DFT results

Task: estimate the r²SCAN result for cubic-phase BN containing 10^18.78 Be atoms/cm³ after growth in 10^0 bar of hydrogen at 900 °C (anion share 1) (remark: hydrogen from H2 or its compound with the anion, whichever gives it the lower chemical potential; an upper limit).
Answer: log10 of the compensating charge density in e/cm³ 12

Task: estimate the r2SCAN result for CaCu5-type GdCu5.
Answer: volume 15 Å³/atom
Experimentally, GdCu5 (P6/mmm) has a volume of 15.02 Å³/atom (diffraction).

Q: What does r2SCAN give for ZrGa3 (space group I4/mmm, no. 139)?
A: The bulk modulus B_0 is 109 GPa.

Task: estimate the r2SCAN result for the (101) facet of defect chalcopyrite zinc gallium telluride (space group I-4, no. 82) (alt. termination).
Answer: specific surface energy 0.4 J m⁻²

Task: estimate the r2SCAN result for the (110) surface of HfV2Ga4 (space group I4/mmm).
Answer: specific surface energy 1.9 J m⁻²

Task: estimate the r2SCAN result for Rb3MoO4(OH) (space group Cc).
Answer: magnetization M 0.0 μB per atom

Task: estimate the r2SCAN result for MgCuAs (space group P4/nmm, no. 129).
Answer: calculated minimum direct band gap 0.12 eV

Q: What does r2SCAN give for strontium aluminate (space group Pnma, no. 62)?
A: The magnetization M is 0.0 μB per atom.